Crystal & Space group & System & Functional & Remark & Calculated band gap [eV] & experiment \\
\hline
GeBi$_{2}$Te$_{4}$ & I$\bar{4}$m2 & - & HSE06 & doubtful: the k-points may have missed a band edge, or a crossing of bands & 0.20 & GeBi2Te4 (alloy, R-3m): band gap = 0.18 eV (10 K, photon-energy-dependent ARPES) \\
(100)-oriented ZnLaAs$_{2}$ surface & P4/nmm & d$_{slab}$ = 4.1 Å & HSE06 & - & 0.00 & - \\
(100)-oriented MoTi$_{4}$ surface & P2$_{1}$/m & d$_{slab}$ = 8.9 Å & HISS & - & 0.00 & - \\
(10$\bar{1}$0)-oriented InPdLa surface & P$\bar{6}$2m & d$_{slab}$ = 13.1 Å & HSE06 & - & 0.00 & - \\
SrAg2GeSi & I4mm & (100) surface, 4.4 Å film & r2SCAN & - & 0.00 & - \\
LaRhNiSnAs & P4/nmm & (100) surface, 12.8 Å film & HSE06 & - & 0.00 & - \\
SrPt4Ga2 & P42/mnm & (001) surface, 4.0 Å film & r²SCAN+SOC & - & 0.00 & - \\
PdAu3Al & C2/m & - & BEEF-vdW & - & 0.00 & - \\
GaMg & P$\bar{1}$ & - & HSE03 & - & 0.00 & - \\
(101)-oriented Mn$_{5}$V$_{4}$Nb surface & P4/mmm & d$_{slab}$ = 5.6 Å & PBEsol & - & 0.00 & - \\
Co$_{2}$NbSc & P4/mmm & - & LDA & - & 0.00 & - \\
ordered Sn$_{0.5}$Ge$_{0.25}$Si$_{0.25}$ & P2$_{1}$/m & - & optB86b-vdW & - & 0.00 & - \\